First-principles data

formula, space group, case, lab value, theory, remark, result
Mo3Ba2O8, "C2/m, No. 12", -, -, PET-OMat-S (machine-learned potential), -, mean atomic volume 16.3 Å³ per atom
Ni3CuS4, "P-43m, No. 215", -, -, PET-OMat-S (machine-learned potential), without LO-TO splitting, ω_max(Γ) 317 cm^-1
Co3Pd2Pt3, P3m1, -, -, EAM (force field), without LO-TO splitting, ω_max(Γ) 267 cm^-1
Co2RuTa, "P4/mmm, No. 123", +1.2% axial strain in the [100] direction, -, r2SCAN, -, electronic DOS in a window of about ±0.2 eV centered on the Fermi energy 0.902 states/eV per atom; mean Fermi velocity ⟨vF⟩ 3.425 10⁵ m/s; energy relative to the unstrained structure 1.192 meV per atom; uniaxial tensile stress (negative in compression) 2.584 GPa
ordered In2.5Ga0.5Te4, "I-4, No. 82", under an applied pressure of 0.5 GPa, -, r2SCAN, -, electronic DOS in a window of about ±0.4 eV centered on the Fermi energy 0.278 states/eV per atom
scheelite-type strontium molybdate, "I41/a, No. 88", under an applied pressure of 8 GPa, SrMoO4 (I41/a) at ambient pressure: volume 14.55 Å³/atom (diffraction), vdW-DF2, -, mean atomic volume 14.2 Å³ per atom
HCl3, "P21/m, No. 11", -, -, HSE06+D3(BJ), -, theoretical smallest direct gap 3.603 eV; median optical excitation energy 11.76 eV
V2WTiC4, "C2/m, No. 12", -, -, r2SCAN, -, volumetric mass density 8.288 g/cm^3; mean nearest-neighbour distance 2.096 angstrom; lattice parameter a 9.931 angstrom; cell length b 3.007 angstrom; length of lattice vector c 5.205 angstrom; conventional unit cell angle β 100.3 °
MnBa2P2O8, "C2/m, No. 12", (001)-plane biaxial strain: -0.8%, unstrained MnBa2P2O8 (P21/c): volume 14.89 Å³/atom (diffraction), PBEsol, -, mean atomic volume 16.0 Å³ per atom
GaAlTe3, "Pmm2, No. 25", -, -, PBEsol, doubtful: the gap is so narrow that the bands may be inverted, orientationally averaged effective hole mass (harmonic average) 0.550 m_0
TiVO4, Pmc21, -, -, PBEsol, without LO-TO splitting, ω_max(Γ) 762 cm^-1
Bi2NiMn6, "P-62m, No. 189", -, -, PBEsol, doubtful, spin polarization near EF 20.79 %